Simulation summary

titanite-type CaGe2O5 (C2/c, no. 15), at 4 gigapascals; GGA-PBEsol; cell volume per atom 11 Å^3/atom [lab value: CaGe2O5 (P1) at ambient pressure: volume 11.28 Å³/atom (diffraction)]
Pb3SrTa2O9 (P-3m1); MS0 (remark: doubtful: it includes the strain energy of another functional's geometry); formation energy -2.2 eV atom⁻¹
HfPd2Se6 (C2/m); HSE06 (remark: doubtful: it includes the strain energy of another functional's geometry); formation energy -0.7 eV atom⁻¹
CrTi2NbN4 (Cm), spins up-up-down; BLYP; DOS near EF (about ±0.4 eV) 0.476 states/eV per atom; degree of spin polarisation around EF 3.20 %; highest spin moment of any atom 2.157 μB
Y2Co2In (P4/mbm, no. 127); HSE06 (remark: doubtful); net spin moment 0.4 μB per atom
C11b MoGe2; MS2; DOS near EF (about ±0.2 eV) 0.166 states/eV per atom; mean carrier speed at the Fermi energy 4.011 10⁵ m/s
CaZrO3 (Cmcm, no. 63); MACE-MPA-0+D3(BJ) (machine-learned potential); cell volume per atom 13 Å^3/atom [lab value: CaZrO3 (Pm-3m): volume 12.99 Å³/atom (diffraction)]
Co2Pt (Cmcm, no. 63), uniaxial strain ε = -1.2% along [100]; r²SCAN+rVV10; calculated bandgap 0.0 eV